Compound, Symmetry, Case, Functional, Result, observed
InAlO3, R3c, -1.5% biaxial strain in the (0001) plane, GW (G₀W₀@r2SCAN), calculated direct band gap 4.714 eV, -
trigonal ordered Mg₀.₂₅Hg₀.₅Zn₀.₂₅Te, P3m1, -, r2SCAN0, calculated direct band gap 1.730 eV, -
monoclinic Pt₃SSe₉Zr₂, Cm, -, DFT-LDA, calculated direct band gap 0.630 eV, -
monoclinic Al₂GaN₆Sc₃, Cm, +1.6% axial strain along [001] at fixed cross-section, HSE, calculated direct band gap 3.810 eV, -
hexagonal Bi₂Ge₃O₉, P6₃/m, "(0001) biaxial strain, ε = +1%", HSE, calculated direct band gap 4.520 eV, -
monoclinic C₁₀H₁₀Br₄N₂Pt, C2/m, same cell size and shape as C₁₀H₁₀Cl₄N₂Pt, GW (G₀W₀@HSE06), calculated direct band gap 2.995 eV, -
rhombohedral AsI₆InLi₂, R3̄, -, HSE, calculated direct band gap 2.139 eV; hole effective mass mh* harmonically averaged over directions 0.327 mₑ, -
cubic F₄Ge, I4̄3m, -, mBJ, calculated direct band gap 10.22 eV, -
monoclinic N, C2/c, -, DD-r2SCANH, calculated direct band gap 15.05 eV, "N2 (Pa-3): optical gap = 8.5 eV (film, 6 K, VUV absorption)"
C7H6FN3O4S2, P1, +2.4% biaxial strain in the (001) plane, optB88-vdW, calculated direct band gap 3.606 eV, -
triclinic C₄F₂InO₂, P1̄, -, HSEsol, calculated direct band gap 2.116 eV, -
rhombohedral CHgN₂, R3̄m, -, B3PW91, calculated direct band gap 2.540 eV, -
Sc2Se3, Fddd, -, HSEsol, calculated direct band gap 1.418 eV, band gap = 2.13 eV
orthorhombic BaGa₂Te₄, Cccm, same cell size and shape as SrGa₂Te₄, HSE06@PBE, calculated direct band gap 1.223 eV, -
tetragonal FHg, I4/mmm, at 0.5 gigapascals, RS-DDH, calculated direct band gap 4.030 eV, -
orpiment (As₂S₃), -, -3.6% axial strain along [001] at fixed cross-section, HSE06+D3(BJ), calculated direct band gap 2.899 eV, "unstrained As2S3 (phase not stated): smallest direct gap = 2.8 eV (single crystal, absorption)"
orthorhombic ordered In₀.₈Al₀.₂P₀.₄Sb₀.₆, Imm2, -, B1WC, calculated direct band gap 0.630 eV, -
ScGaAl2O6, P-3m1, -, PBE0, calculated direct band gap 5.944 eV, -
rhombohedral Pb₃S₃SeZn, R3m, -, HSE, calculated direct band gap 0.910 eV, -
rhombohedral AgAu₃Ga₄O₈, R3̄m, same cell size and shape as AgAu₃In₄O₈, HSE, calculated direct band gap 0.820 eV, -
triclinic BrClIY, P1̄, +1% axial strain along [010] at fixed cross-section, RS-DDH, calculated direct band gap 4.336 eV, -
α-tetrathiafulvalene (C₆H₄S₄), -, at 8 gigapascals, DD-r2SCANH, calculated direct band gap 1.857 eV, -
tetragonal GaNaS₂, I4̄2d, -, DFT-LDA, calculated direct band gap 2.543 eV, -
monoclinic C₂H₈ZnN₂O₄Te₂, P2₁/c, at 8 gigapascals, r2SCAN+rVV10, calculated direct band gap 2.299 eV, -